{"formula": "HfO8SiZr2", "sg": "#21", "xc": "GGA-PBEsol", "volume [Å^3/atom]": 12.6}
{"formula": "Ge2Si", "sg": "I-4m2", "xc": "GGA-PBE", "volume [Å^3/atom]": 22.7}
{"formula": "CrGe2La", "sg": "#63", "xc": "GGA-PBEsol", "volume [Å^3/atom]": 20.7}
{"formula": "HfSi3C4", "sg": "P3m1", "case": "at 5 GPa", "xc": "r²SCAN", "volume [Å^3/atom]": 11.4}
{"formula": "fcc Au", "case": "-1.5% biaxial strain in the (001) plane", "xc": "EAM (force field)", "volume [Å^3/atom]": 16.9, "measured": "unstrained Au (Fm-3m): volume = 16.96 Å³/atom (diffraction)"}
{"formula": "C4MoNbW2", "sg": "#25", "xc": "MACE-MPA-0 (machine-learned potential)", "volume [Å^3/atom]": 10.6}
{"formula": "Cd4As2S", "sg": "P3m1", "xc": "GGA-PBEsol", "volume [Å^3/atom]": 28.6}
{"formula": "GaAlPSb", "sg": "P3m1", "xc": "MACE-MPA-0 (machine-learned potential)", "volume [Å^3/atom]": 25.4}
{"formula": "Co3La8Rh2", "sg": "#221", "xc": "GGA-PBE", "volume [Å^3/atom]": 26.9}
{"formula": "TaW", "sg": "#166", "xc": "LDA", "volume [Å^3/atom]": 16.7}
{"formula": "CuKN2Nb", "sg": "#115", "case": "+1.6% biaxial strain in the (100) plane", "xc": "GGA-PBEsol", "volume [Å^3/atom]": 17.1}
{"formula": "Cs2I6LiSb", "sg": "#225", "case": "at 1.5 GPa", "xc": "PET-OMAD-S (machine-learned potential)", "volume [Å^3/atom]": 37.8}
{"formula": "Ni4P4SrZr", "sg": "#12", "xc": "GGA-PBEsol", "volume [Å^3/atom]": 13.7}
{"formula": "MoS4Ti", "sg": "#187", "case": "-1% uniaxial strain along [1-100]", "xc": "rev-vdW-DF2", "volume [Å^3/atom]": 18.2}
{"formula": "SnSiO4", "sg": "Cmmm", "xc": "CHGNet 0.3.0 (machine-learned potential)", "volume [Å^3/atom]": 10.2}
{"formula": "Al8Mn4Sc", "sg": "#139", "case": "+1.5% uniaxial strain along [100]", "xc": "MACE-MPA-0 (machine-learned potential)", "volume [Å^3/atom]": 14.8, "measured": "unstrained Al8Mn4Sc (I4/mmm): volume = 14.99 Å³/atom (diffraction)"}
{"formula": "C2SiTa3", "sg": "#194", "xc": "GGA-PBEsol", "volume [Å^3/atom]": 12.6}
{"formula": "ordered PbS0.5Se0.5", "sg": "#166", "xc": "RPBE", "volume [Å^3/atom]": 29.9}
{"formula": "rock-salt FLi", "xc": "LDA", "volume [Å^3/atom]": 7.7, "measured": "volume = 8.17 Å³/atom (diffraction)"}
{"formula": "ordered In0.75Al0.25P", "sg": "#160", "case": "+2% biaxial strain in the (0001) plane", "xc": "GFN1-xTB (tight binding)", "volume [Å^3/atom]": 25.7}
{"formula": "CGe3", "sg": "#11", "xc": "PET-OMAD-S (machine-learned potential)", "volume [Å^3/atom]": 17.2}
{"formula": "Cd3Sn2MgO6", "sg": "P4mm", "case": "at 1.5 GPa", "xc": "rVV10", "volume [Å^3/atom]": 16.0}
{"formula": "La2RuAlO6", "sg": "P4/mmm", "case": "at 7.5 GPa", "xc": "GGA-PBEsol", "volume [Å^3/atom]": 11.0}
{"formula": "ordered KAgSe0.5Te0.5", "sg": "#99", "case": "+1% biaxial strain in the (001) plane", "xc": "GGA-PBEsol", "volume [Å^3/atom]": 27.3}